| Formula | Space group | Case | Method | Volume [Å³/atom] | expt. |
|---|---|---|---|---|---|
| chalcopyrite AgAlS2 | I-42d | +2.4% biaxial strain in the (001) plane | DFT-HSE06 | 21.6 | unstrained AgAlS2 (I-42d): volume 20.80 Å³/atom (diffraction) |